Formula, Space group, System, experiment, Functional, Remark, Result
Ga3Al2PAs4, P1, "Te substituting for As (site 4 of 4), 1 in 12", -, LDA, doubtful: it includes the strain energy of another functional's geometry, substitution energy 1.1 eV
ordered In0.75Al0.25Sb, C2/m, -, -, SevenNet-l3i5 (machine-learned potential), -, volume 28 Å³/atom
Hf4Ir3RhCo4Ga4, P-43m, -, -, r²SCAN, -, density of states within about 0.4 eV of the Fermi level 0.265 states/eV per atom; spin polarisation near the Fermi level 84.43 %; largest spin moment on one atom 1.248 μB
Mn2Ag2AsS6, C2/m, -, -, PBEsol, not the ground state, lowest optical phonon at the zone centre (negative if imaginary) 14.05 cm⁻¹
silver tin antimonide AgSn4Sb5, I4/mmm, "Si(Sn) center (site 2 of 2), 1-in-20 replacement", -, r²SCAN, "doubtful: the cells may differ in a second way, such as a distortion that only some of them made, so their differences needn't come from the stated change", lattice constant a 4.305 Å; lattice constant c 29.94 Å; change in volume per atom -0.341 %
CaHf2Ir2, I4/mmm, -, -, PET-OMat-S (machine-learned potential), without LO-TO splitting, top optical phonon 196 cm-1
osmium ruthenium phosphide OsRuP4, P2/m, -, -, SevenNet-0 (machine-learned potential), -, bulk modulus 171 GPa
SC16 gallium arsenide, -, "substitutional bromine on the arsenic site, 1-in-16 replacement", -, r2SCAN+rVV10, doubtful: it includes the strain energy of another functional's geometry, substitution energy 0.5 eV
Sr-Mg-Cd-La compound Sr3Mg2Cd2La, I4mm, -, -, PET-MAD-S 1.6 (machine-learned potential), -, bulk modulus 25 GPa
titanium antimonide Ti11Sb5, C2, "Bi(Sb) center (site 1 of 2), 1-in-10 replacement", -, PET-OMAD-S (machine-learned potential), -, substitution energy 1.1 eV
Ta3Mo2Fe, P4/mmm, "(110) surface, 6.7 Å film", -, PBEsol, doubtful, largest spin moment on one atom 0.858 μB
Mn-Ni-Ga compound MnNi6Ga, P-6m2, -, -, PBEsol, -, volume 11 Å³/atom
bismuth orthosilicate, I-43d, "Li(Bi) center, 1-in-8 replacement", "undoped Bi4Si3O12 (I-43d): optical gap 4.35 eV (single crystal, transmission cut-off wavelength)", LDA+U, -, computed widest gap near the Fermi level 2.919 eV; computed gap between filled and empty levels 0.581 eV
YBiO4, P2/c, "(001) surface, 5.4 Å film", -, r²SCAN, -, electron affinity 5.6 eV
Mn3SnGe2, P6/mmm, "Si substituting for Ge, 1 in 12", -, r²SCAN, -, substitution energy -0.1 eV
calcium magnesium vanadium oxide Ca2MgV2O8, R-3m, -, -, PBEsol, doubtful: the cell and its end members may not have kept one structure, energy of mixing from Ca3V2O8 and Mg3V2O8 in the R-3m structure 52.28 meV/atom